When CsRbMg2Cl6 [P-6m2] (-3% biaxial strain in the (0001) plane, other dimensions held) is calculated with PBE0@PBE, the calculated minimum direct energy gap is 7.253 eV.

We ran HSE on InGaSe2 [Cm] and found that its calculated minimum direct energy gap is 1.137 eV.

When ZnS (P63mc) is measured, the band gap is 3.91 eV (2H, 2 K, gap at Gamma). When hexagonal ZnS (started as wurtzite) is calculated with HSEsol, the calculated minimum direct energy gap is 3.393 eV.

We ran HSE06@PBE on Mg2Hg3Zn3S8 [P3m1] (+1% biaxial strain in the (0001) plane) and found that its calculated minimum direct energy gap is 1.299 eV.

When Al3NP2 [P3m1] (+1.5% biaxial strain in the (0001) plane) is calculated with B3LYP, the calculated minimum direct energy gap is 1.533 eV.

When SnSiS2Se2 [C2] (+1.5% biaxial strain in the (001) plane) is calculated with optB88-vdW, the calculated minimum direct energy gap is 1.677 eV.

We ran GGA-PBEsol on ordered Ge0.5Si0.5C [P3m1] (-1% biaxial strain in the (0001) plane) and found that its calculated minimum direct energy gap is 3.018 eV.

Measurements on unstrained Zr0.5Ti0.5O2 (alloy, Pbcn) find a band gap of 3.65 eV (diffuse reflectance at room temperature). We ran GLLB-SC on ordered Zr0.5Ti0.5O2 [Pmmm] (+2% uniaxial strain along [001]) and found that its calculated minimum direct energy gap is 3.838 eV.

When Zn3GeO4 [Cm] is calculated with HSE, the calculated minimum direct energy gap is 2.567 eV.

In the lab, unstrained SiO2 (P42/mnm) shows an optical gap of 8.75 eV (single crystal, 290 K, optical absorption threshold). We ran PBE0@PBE on high quartz (SiO2) (-0.5% biaxial strain in the (0001) plane) and found that its calculated minimum direct energy gap is 8.381 eV.

We ran GGA-PBEsol on ordered Sn0.5Si0.5O2 [Cmmm] (-1% biaxial strain in the (010) plane) and found that its calculated minimum direct energy gap is 2.320 eV.

When hexagonal Y2O2S [P-3m1] is calculated with HSE06@PBE, the calculated minimum direct energy gap is 4.387 eV.

When ZnCo2S4 [Fd-3m] (+3% uniaxial strain along [001]) is calculated with GGA-PBEsol, the calculated minimum direct energy gap is 0.598 eV.

We ran HSE06@PBE on spinel CdY2Se4 [Fd-3m] and found that its calculated minimum direct energy gap is 1.496 eV.

When WMoO6 [Pm] (+0.75% shear strain between [100] and [010]) is calculated with HSE06@PBE, the calculated minimum direct energy gap is 3.904 eV.

We ran GW (G0W0@PBE) on TiGeSi2O8 [P3m1] (at 20 GPa) and found that its calculated minimum direct energy gap is 6.957 eV.

When BaAg2SnS4 [I222] is calculated with HSE, the calculated minimum direct energy gap is 1.639 eV.

We ran HSE on ordered Zn0.25Cd0.75Se [P-43m] and found that its calculated minimum direct energy gap is 1.621 eV.

When Zn8S2Se3Te3 [Pm] is calculated with GLLB-SC, the calculated minimum direct energy gap is 1.056 eV.

We ran HSE on Ba2TiSnO6 [P4/mmm] and found that its calculated minimum direct energy gap is 3.452 eV.

When RbCdI3 [P63mc] is calculated with HSE06@PBE, the calculated minimum direct energy gap is 2.796 eV.

When tetragonal PbTiO3 [P4mm] (+3% uniaxial strain along [100]) is calculated with HSE, the calculated minimum direct energy gap is 3.874 eV.

When a sheet of Bi2Sb4Te9 is calculated with PW91, the calculated minimum direct energy gap is 0.990 eV.

When zhangpeishanite (BaFCl) (at 4.5 GPa) is calculated with GGA-PBE, the calculated minimum direct energy gap is 5.313 eV.